{"compound": "TaTi3Si4 (tantalum titanium silicide)", "space_group": "Pmmm", "method": "GGA-PBE", "formation energy [eV/atom]": -0.5}
{"compound": "Sb2Te3", "system": "two-dimensional (2D) nanosheet, uniaxially strained in-plane by +4%, normal to a shortest lattice vector, remaining dimensions unchanged", "method": "LDA", "hole mass (harmonic mean over directions) [m_e]": 0.315, "energy relative to the unstrained cell [meV/atom]": 2.706, "uniaxial stress, positive in tension [N/m]": 0.530}
{"compound": "cubic perovskite BaTiO3", "system": "shear strain of +3.38% between the [001] and [110] directions", "method": "GGA-PBEsol", "calculated band gap [eV]": 1.6, "experiment": "unstrained BaTiO3 (Pm-3m): band gap = 3.41 eV (thermal gap from high-temperature equilibrium conductivity (above 600 C), conductivity minimum vs PO2)"}
{"compound": "PbSn4Te5", "space_group": "I4/mmm", "method": "r²SCAN", "formation energy [eV/atom]": -0.3}
{"compound": "HfZr2MoN4 (hafnium zirconium molybdenum nitride)", "space_group": "C2/m", "method": "r²SCAN", "mean distance from the Mo site to its 6 nearest neighbours [Å]": 2.316}
{"compound": "MgCdHf2O6 (magnesium cadmium hafnium oxide)", "space_group": "R3", "method": "HSE06@PBE", "calculated band gap [eV]": 5.0}
{"compound": "VN (vanadium nitride)", "space_group": "P63/mmc", "method": "rSCAN", "density of states at the Fermi level [states/eV per atom]": 0.548, "mean Fermi velocity [10⁵ m/s]": 2.442, "energy relative to the rocksalt structure [meV/atom]": -75.33}
{"compound": "Hf5SnN6 (hafnium tin nitride)", "space_group": "C2/m", "method": "LDA", "remark": "doubtful: it includes the strain energy of another functional's geometry", "formation energy [eV/atom]": -1.8}
{"compound": "Mg5Co9P7 (magnesium cobalt phosphide)", "space_group": "P-6", "system": "+2% [0001] uniaxial strain, lateral dimensions fixed", "method": "GGA-PBEsol", "calculated band gap [eV]": 0.0}
{"compound": "GeTiO3", "space_group": "Pm-3m", "method": "SCAN", "lowest optical phonon at the zone centre (negative if imaginary) [cm⁻¹]": -239.1}
{"compound": "tetragonal GeO2", "system": "[001] axis strained uniaxially by -1.2%", "method": "rSCAN", "calculated band gap [eV]": 2.6, "experiment": "unstrained GeO2 (rutile, P42/mnm): band gap = 4.68 eV (10 K, optical absorption)"}
{"compound": "ScInAlN3", "space_group": "P3m1", "method": "GGA-PBEsol", "electron effective mass [m_e]": 0.53}
{"compound": "Y2SiGeO7", "space_group": "Cm", "system": "[010] axis strained uniaxially by -1%", "method": "r²SCAN", "volume [Å³/atom]": 14}
{"compound": "YScGaN3 (yttrium scandium gallium nitride)", "space_group": "P3m1", "system": "-3.6% (0001) biaxial strain", "method": "GGA-PBEsol", "lowest optical phonon at the zone centre (negative if imaginary) [cm⁻¹]": 104.7, "mean electronic relative permittivity": 10.26, "long-wavelength refractive index (mean over directions)": 3.203}
{"compound": "B3 AlAs", "method": "GW (G0W0@PBE)", "calculated band gap [eV]": 2.1, "experiment": "band gap = 2.15 eV (300 K)"}
{"compound": "YVO3", "space_group": "Pm-3m", "method": "PET-OMat-S (machine-learned potential)", "remark": "not the ground state", "volume [Å³/atom]": 12, "experiment": "YVO3 (Pnma): volume = 11.14 Å³/atom (diffraction)"}
{"compound": "vacancy-ordered double perovskite Rb2SnCl6", "system": "[110] axis strained uniaxially by +3%", "method": "r²SCAN", "energy relative to the unstrained cell [meV/atom]": 1.441, "uniaxial stress, positive in tension [GPa]": 0.490}
{"compound": "SnBi", "space_group": "I-4m2", "system": "+3.6% biaxial strain in the (100) plane", "method": "GGA-PBEsol", "lattice constant c [Å]": 3.353, "density [g/cm³]": 9.061, "mean distance to the nearest neighbour [Å]": 3.154, "shortest distance from Bi to its first shell of neighbours [Å]": 3.154, "longest distance from Bi to its first shell of neighbours [Å]": 3.350, "strain normal to the (100) plane [%]": -6.662}
{"compound": "intermetallic Co3Pt3Al2", "space_group": "Fmmm", "method": "EAM (force field)", "remark": "doubtful: it relaxed to a cell whose proportions differ from the given one's by over 8%; without LO-TO splitting", "highest zone-center phonon [cm-1]": 319}
{"compound": "ZnTiWO6 (zinc titanium tungsten oxide)", "space_group": "Cm", "system": "[100] axis strained uniaxially by +2%", "method": "PET-OMat-S+D3(BJ) (machine-learned potential)", "energy relative to the unstrained cell [meV/atom]": 2.170, "uniaxial stress, positive in tension [GPa]": 2.892}
{"compound": "Mo2CoNiP2", "space_group": "P-62m", "system": "+1% biaxial strain in the (0001) plane", "method": "r2SCAN+rVV10", "density of states within about 0.4 eV of the Fermi level [states/eV per atom]": 0.616}
{"compound": "Li2NbBiO6", "space_group": "R3", "system": "-2.4% uniaxial strain along [1-100], other dimensions held", "method": "GGA-PBEsol", "calculated smallest direct gap [eV]": 1.629}
{"compound": "ordered AlP0.6Sb0.4", "space_group": "R3m", "method": "HSE", "calculated smallest direct gap [eV]": 1.080}
{"compound": "CaFeCoSb2 (calcium iron cobalt antimonide)", "space_group": "I-4m2", "method": "PET-OMat-S (machine-learned potential)", "remark": "not the ground state", "lowest optical phonon at the zone centre (negative if imaginary) [cm⁻¹]": 80.10}